In experiments on Cu2ZnSnSe4 (I-4), the highest zone-centre phonon is 236 cm⁻¹ (powder, Raman). When Cu2ZnSnSe4 in I-42m is calculated with WC (remark: without LO-TO splitting), the highest Γ-point phonon frequency is 227 1/cm.